DFT results

Na2BiS2 (P-1) by r2SCAN+rVV10 → volume per atom 25.2 Å³ per atom
tetragonal titanium molybdenum telluride (TiMoTe) (P4/nmm, No. 129) by rev-vdW-DF2 → magnetic moment 0.00 Bohr magnetons per atom
orthorhombic neodymium tantalate (I222, No. 23) by DFT (PBEsol) → volume per atom 14.0 Å³ per atom; vs expt.: NdTaO4 (C2/c): volume = 13.06 Å³/atom (diffraction)
tetragonal Be$_4$Sb$_2$Te$_3$ (I4$_1$/amd, No. 141) by r2SCAN+rVV10 → density ρ 5.18 g/cm3, energy relative to competing phases 25 meV per atom, cohesive energy (E$_{coh}$) 3.47 eV/atom
tetragonal rubidium silver hafnium telluride (Rb$_2$Ag$_2$HfTe$_4$) (P4$_2$/mcm, No. 132) by DFT (r2SCAN) → magnetic moment 0.00 Bohr magnetons per atom
trigonal LiSc$_2$PSe$_2$ (P-3m1, No. 164) by evGW0 from r2SCAN → evGW0 direct band gap 2.66 eV
triclinic lithium vanadium oxide (Li$_2$V$_4$O$_{11}$) (P-1, No. 2) by r2SCAN+U+rVV10 → K$_0$ 26 GPa
Mo2Au2CO2 (R-3m) by DFT (r2SCAN) → density ρ 11.56 g/cm3, cohesive energy (E$_{coh}$) 5.38 eV/atom, total DOS at the Fermi energy 0.166 per eV per atom
tetragonal cesium palladium gallium germanide (CsPdGa$_4$Ge$_2$) (P4/mmm, No. 123), (001) slab by r2SCAN+rVV10 → surface energy 0.28 J/m2
monoclinic Co$_2$Pt intermetallic (C2/m, No. 12) by DFT (r2SCAN) → volume per atom 12.6 Å³ per atom
trigonal NiPt$_2$Be$_3$ intermetallic (P-3m1, No. 164), neutral V$_{Ni}$ center by DFT (r2SCAN) → net moment change per monovacancy (ΔM$_{vac}$) -3.75 μB
cubic CoGaSn intermetallic (F-43m, No. 216) by DFT (r2SCAN) → volume per atom 16.9 Å³ per atom